DFT results

Compound; Space group; System; Method; Remark; Result; experiment
cubic CaTiO3 (calcium titanate); Pm-3m; lattice parameters set to SrTiO3 values; DFT-PBEsol; -; theoretical smallest direct gap 2.263 eV; unstrained CaTiO3 (orthorhombic perovskite, Pnma): smallest direct gap = 3.5 eV (Gamma-Gamma, approximate)
tetragonal CsErSe4; P4/nbm; -0.8% [001] uniaxial strain; DFT-PBEsol; not the ground state; net magnetic moment 0.45 μB per atom; -
Li6CS; P-6m2; +3% biaxial strain in the (0001) plane; MACE-MPA-0 (machine-learned potential); -; "energy relative to the unstrained cell 7.424 meV/atom; mean in-plane stress, positive in tension 3.048 GPa"; -
orthorhombic BiSbO4 (bismuth antimonate); Cmmm; -; DFT-r2SCAN; -; volume 14.3 Å³ per atom; BiSbO4 (C2/c): volume = 12.86 Å³/atom (293 K, diffraction)
orthorhombic HfSi5C4Ge2; Pmm2; biaxial ε_∥ = -1.6%, (100) plane; DFT-PBE; -; theoretical band gap 0.00 eV; -
NbMoS2Se2; R3m; -; r2SCAN+rVV10; -; density of states within about 0.2 eV of the Fermi level 0.433 states/eV per atom; -
trigonal CdSiNSb; P3m1; -; DFT-PBE; -; volume 21.8 Å³ per atom; -
CdSnO3; C2/m; +1% biaxial strain in the (001) plane; DFT (LDA); -; "longest distance from O to its first shell of neighbours 2.212 Å; strain normal to the (001) plane -1.339 %"; -
monoclinic Pt6Si5; P2_1/m; -1% [010] uniaxial strain; DFT-PBEsol; -; theoretical band gap 0.00 eV; -
trigonal YInGa2O6; P-3m1; -; rSCAN; doubtful: it includes the strain energy of another functional's geometry; formation energy -2.46 eV per atom; -
tetragonal PbAl2TiO6; I-42m; pressure: 10 GPa; AM05; -; hole mass (harmonic mean over directions) 0.761 m_e; -
rock-salt silver chloride; Fm-3m; -; DFT-PBE; without LO-TO splitting; highest zone-center phonon frequency 99 cm⁻¹; highest zone-centre phonon = 105 cm⁻¹ (290 K, far-infrared reflection)
trigonal Zn6S2Se3Te; P3m1; -; DFT-r2SCAN; -; mean electron effective mass 0.15 electron masses; -
NiAs-type titanium monoantimonide; P6_3/mmc; +2% [0001] uniaxial strain; AM05; -; theoretical band gap 0.00 eV; -
wurtzite ZnO; P63mc; +1% uniaxial strain along [1-100]; PBE+U; -; hole mass (harmonic mean over directions) 0.602 m_e; unstrained ZnO (P63mc): hole mass = 0.59 m_e (overall value)
tetragonal TiRhAl2; I4/mmm; -; WC; -; net magnetic moment 0.32 μB per atom; -
tetragonal Mg2ScNbO6; P4/mmm; -; DFT-PBEsol; -; volume 12.4 Å³ per atom; -
zinc-blende CdTe; F-43m; -; PBEsol+D3(BJ); -; bulk modulus 47 GPa; bulk modulus = 42 GPa (zincblende, powder, high-pressure XRD)
InGaN2; Cm; +5.4% shear strain between [100] and [010]; GFN1-xTB (tight binding); -; "energy relative to the unstrained cell 4.526 meV/atom; shear stress 1.800 GPa"; -
cubic Au4InAs; F-43m; -; MACE-MPA-0 (machine-learned potential); -; volume 20.5 Å³ per atom; -
WTe2 (tungsten ditelluride); -; atomically thin sheet, uniaxial strain of +1% in the sheet plane, transverse to the shortest primitive vector; DFT-PBEsol; -; transverse strain in the plane -0.380 %; -
rhombohedral BiAlSb2Te6; R3m; biaxial ε_∥ = +2.4%, (0001) plane; r2SCAN+D3(BJ); -; "energy relative to the unstrained cell 8.302 meV/atom; mean in-plane stress, positive in tension 1.712 GPa"; -
NiSi2; Fm-3m; -; DFT-PBEsol; -; "density of states at the Fermi level 0.296 states/eV per atom; mean Fermi velocity 6.649 10⁵ m/s"; -
monoclinic Ga2AlNAs2; Pm; -; MACE-MPA-0 (machine-learned potential); -; lowest optical phonon at the zone centre (negative if imaginary) 60.56 cm⁻¹; -
hexagonal CuMg4As3; P-6m2; pressure: 6 GPa; DFT-PBE; -; density of states within about 0.2 eV of the Fermi level 0.269 states/eV per atom; -
Pd (palladium); -; -; r2SCAN+rVV10; -; "density of states within about 0.2 eV of the Fermi level 2.032 states/eV per atom; mean Fermi velocity 2.940 10⁵ m/s; shear modulus (Hill average) 45.67 GPa; Young's modulus (Hill average) 127.1 GPa; elastic constant C11 229.4 GPa; elastic constant C12 179.6 GPa"; shear modulus = 43 GPa (polycrystal, coarse-grained, fully dense), Young's modulus = 123 GPa (polycrystal, 293 K), C11 = 234.1 GPa, C12 = 176 GPa (cubic, single crystal, 298 K, adiabatic)
monoclinic Cs2Ni2Cl3I3; Cm; -0.5% [001] uniaxial strain; DFT-PBE; -; "largest spin moment on one atom 1.363 μB; energy relative to the unstrained cell 0.104 meV/atom; uniaxial stress, positive in tension -0.153 GPa"; -
NaCl-type cesium fluoride; -; -; PBE+D3; -; hole mass (harmonic mean over directions) 2.175 m_e; -
trigonal Al4TeSe2S; P3m1; biaxial ε_∥ = +0.75%, (0001) plane; DFT (LDA); -; theoretical band gap 0.85 eV; -
trigonal PbSiGe2; P3m1; -2.25% [0001] uniaxial strain; DFT-r2SCAN; -; "lattice constant a 4.198 Å; lattice constant c 13.55 Å; density 6.110 g/cm³; mean distance to the nearest neighbour 2.485 Å; shortest distance from Si to its first shell of neighbours 2.365 Å; longest distance from Si to its first shell of neighbours 2.661 Å"; -
B1 rubidium iodide; -; -; MS2; -; theoretical smallest direct gap 4.529 eV; band gap = 6.1 eV (rocksalt)
rhombohedral Mg2Sn3O5; R3m; -; DFT-PBE; -; theoretical smallest direct gap 0.422 eV; -